Calculations on In3Al2P5 [R3m] ((0001)-plane biaxial strain: +1.2%) with GGA-PBE yield a unit-cell parameter a of 4.130 Å, a lattice parameter c of 49.76 Å, a mass density of 3.750 g/cm^3, a mean nearest-neighbour distance of 2.466 Å, a distance from indium to the closest atom in its first coordination shell of 2.551 Å and a maximum first-shell bond length around indium of 2.589 Å.
Experimentally, S (Fddd) has a volume of 26.15 Å³/atom (293 K, diffraction). Calculations on S [P3_221] with revPBE+D3(BJ) (remark: doubtful: it relaxed to a cell whose proportions differ from the given one's by over 8%) yield an average volume per atom of 21.5 Å³ per atom.
With revPBE, we obtain for IrAl2 [P4/mmm] a N(E) within ~0.2 eV of EF of 0.313 states/eV per atom, a Fermi-surface average of vF of 8.660 10⁵ m/s, an arithmetic mean of the Voigt and Reuss shear moduli of 71.11 GPa, a polycrystalline Young's modulus (Hill) of 183.5 GPa, an elastic modulus C11 of 283.6 GPa and an elastic modulus C12 of 34.27 GPa.
Calculations on WMoSe4 [P-6m2] (+1.5% biaxial strain in the (0001) plane) with GFN1-xTB (tight binding) yield an average volume per atom of 19.9 Å³ per atom.
As measured, unstrained NaNbO3 (Pbcm) has a volume of 11.92 Å³/atom (diffraction). With r²SCAN, we obtain for NaNbO3 [R3m] ((0001)-plane biaxial strain: +0.8%) an average volume per atom of 12.5 Å³ per atom.
With GGA-PBEsol, we obtain for TaNbC2 [R-3m] ((0001)-plane biaxial strain: +3.6%, cell clamped out of plane) a N(E) within ~0.2 eV of EF of 0.359 states/eV per atom, a Fermi-surface average of vF of 7.011 10⁵ m/s, an energy relative to the unstrained structure of 63.42 meV/atom and an average in-plane stress (tensile positive) of 23.90 GPa.
With PBE+D3(BJ), we obtain for Mg2SbSe2 [P6_3/mmc] (constrained to the Mg2SbTe2 lattice) (remark: doubtful) a N(E) within ~0.2 eV of EF of 1.059 states/eV per atom.
With optB88-vdW, we obtain for Y2Ni8GaAl [Cmmm] ((010)-plane biaxial strain: -0.5%) a N(E) within ~0.4 eV of EF of 0.638 states/eV per atom.